DFT results

At the r2SCAN+rVV10 level, URuB$_4$(010) surface [Cmmm] (14.0 Å thick film) shows a calculated electronic band gap of 0.00 eV. At the HSE03 level, BaLaCo2O5 [P4/mmm] shows a calculated electronic band gap of 0.00 eV. According to DFT (PBEsol), γ-TaNO(001) surface (19.2 Å thick film) has a calculated electronic band gap of 1.65 eV. In experiments on bulk TaNO (C2/m), the optical gap is 2.15 eV (roughly, at an unstated temperature). At the hybrid DFT (HSE06) level, Tl$_2$ZnSnSe$_4$(100) surface [I$\bar{4}$2m] (4.0 Å thick film) shows a calculated electronic band gap of 1.60 eV. At the hybrid DFT (HSE06) level, Ga$_2$Al$_3$P$_4$As(010) surface [Imm2] (7.8 Å thick film) shows a calculated electronic band gap of 1.96 eV. At the HSE06+D3 level, a sheet of InClBr2 [C2] (2 layers) shows a calculated electronic band gap of 4.30 eV. According to HSEsol+SOC, CaAuInGa [C2/m] has a calculated electronic band gap of 0.00 eV. At the hybrid DFT (HSE06) level, ScAsTe [P4/nmm] shows a calculated electronic band gap of 0.00 eV. According to DFT (r2SCAN), IrRuPtNiSi4 [Ima2] has a calculated electronic band gap of 0.00 eV. According to DFT (PBEsol), a (100)-oriented surface of InGaAl2P4 [I-42m, #121] (13.9 Å film) has a calculated electronic band gap of 1.23 eV. At the r2SCAN+SOC level, YScNb$_3$C$_4$ [Cm] shows a calculated electronic band gap of 0.00 eV. At the r2SCAN+D3(BJ) level, Ag$_2$HgSiSe$_2$Te$_2$ [Aem2] shows a calculated electronic band gap of 0.63 eV.